Simulation summary

cubic CuGaCr4Te8 in F-43m, no. 216 | DFT (r2SCAN) | shear modulus: 28 GPa | Young's modulus: 73 GPa
tetragonal SrAl4 in I4/mmm, no. 139 | DFT (r2SCAN) | density: 2.92 g/cm³ | energy above competing phases: -68 meV/atom | cohesive energy: 3.49 eV/atom | states at Fermi level: 0.25 per eV per atom [measured: density 2.948 g/cm³ (X-ray density)]
tetragonal ordered Ni3Ge0.5Si0.5 in P4/mmm, no. 123 | DFT (r2SCAN) | phonon-limited resistivity at 300 K along the best direction: 37.30 μΩ cm
trigonal ordered Cd0.2Zn0.8Te in P3m1, no. 156 | phonons at Γ and the response to a field (r2SCAN+rVV10) | static permittivity, as AMSET was given it: 10.1 | polar phonon's effective energy: 24 meV
cubic Sc3Al5O12 in Ia-3d, no. 230 | Boltzmann equation in r2SCAN | mean width of the phonons, as a share of their frequency, in r2SCAN at 300 K: 2.6 %
trigonal BaLa2O2 in P-3m1, no. 164, (01-13) facet | DFT (r2SCAN) | work function: 2.31 eV
tetragonal ordered ZnSe0.2S0.8 in I-4, no. 82, temperature: 900, bands: hse06, carriers: electrons, doping: 19 | AMSET without the carriers' screening of phonons (r2SCAN's bands fitted to HSE06's, with spin-orbit coupling) | mobility of electrons at 900 K by AMSET: 53 cm²/(V s) | mobility of electrons at 900 K by AMSET along the second-best axis: 53 cm²/(V s) | share of polar phonons in the pure crystal's scattering of electrons at 900 K: 95 % | rate at which polar phonons scatter electrons in the pure crystal at 900 K: 150.5 per ps | mobility with 10¹⁹ electrons per cm³ at 900 K by AMSET: 45 cm²/(V s) | conductivity with 10¹⁹ electrons per cm³ at 900 K by AMSET: 72 S/cm
tetragonal Nd2Ti2O5S2 in I4/mmm, no. 139 | BSE on r2SCAN | linear dichroism of the O K edge: 0.467 Mb | depth of the O K edge's first peak under the conduction band by the Bethe-Salpeter equation: 0.4 eV
trigonal ordered Mg0.2Zn0.8Te in P3m1, no. 156 | hybrid DFT (HSE06) | volume: 30.0 Å³/atom
Rb2PtO2 in Immm, (112) surface | DFT (r2SCAN) | surface energy: 0.58 J/m2
cubic TlBH4 in F-43m, no. 216 | r2SCAN0, of the electrons alone, at long wavelengths | birefringence: 0.000 | refractive index: 1.815
LiPd3In4 in Im-3m | DFT (r2SCAN) | density: 9.29 g/cm³ | energy above competing phases: 61 meV/atom | cohesive energy: 3.44 eV/atom | states at Fermi level: 0.28 per eV per atom
cubic Rb2Sn2S3 in I213, no. 199 | r2SCAN+rVV10 | density: 3.41 g/cm³ | energy above competing phases: 60 meV/atom | cohesive energy: 3.45 eV/atom
tetragonal Hf2Pd in I4/mcm, no. 140 | DFT (r2SCAN) | magnetic moment: 0.00 μB/atom
tetragonal SrMnPF in P4/nmm, no. 129 | hybrid DFT (HSE06) | theoretical least direct gap: 1.99 eV
Ag2MoO4 in Fd-3m | hybrid DFT (HSE06) | theoretical band gap: 3.59 eV [measured: optical gap 3.38 eV (the highest of five samples, the lowest being 3.30 eV, at an unstated temperature, by diffuse reflectance, on a powder)]
monoclinic CdZn2Se3 in Cc, no. 9 | strained cells' levels (r2SCAN, without spin-orbit coupling) | electrons' deformation potential: 5.5 eV
CaU2O6 in Immm | DFT (r2SCAN) | magnetic moment: 0.00 μB/atom
orthorhombic antiperovskite Sr3SiO | r2SCAN+rVV10 | density: 4.02 g/cm³ | energy above competing phases: -23 meV/atom | cohesive energy: 4.22 eV/atom
orthorhombic TmPd2Si in Pnma, no. 62 | DFT (r2SCAN) | width of the hyperbolic range of photon energy: 0.00 eV | chroma C*: 5 | lightness L*: 77 | redness a*: 0.00 | yellowness b*: 5 | least plasma energy over polarisations: 2.12 eV
orthorhombic Ba2Sc2O5 in Pbam, no. 55 | G0W0 with the Bethe-Salpeter equation (from r2SCAN) | energy of the lowest direct exciton by G0W0 and the Bethe-Salpeter equation: 4.04 eV | theoretical binding energy of the exciton that the optical gap counts: 0.68 eV
RhBO3 in R-3c | r2SCAN+rVV10 | formation energy: -1.80 eV/atom
monoclinic Zn2Al2S5 in P21, no. 4 | r2SCAN+rVV10 | shear modulus: 30 GPa | Young's modulus: 76 GPa
tetragonal Ga2GeSe in I-42d, no. 122 | G0W0@r2SCAN, with spin-orbit coupling where it matters, at 300 K | density-of-states mass of the holes by G0W0: 0.75 mₑ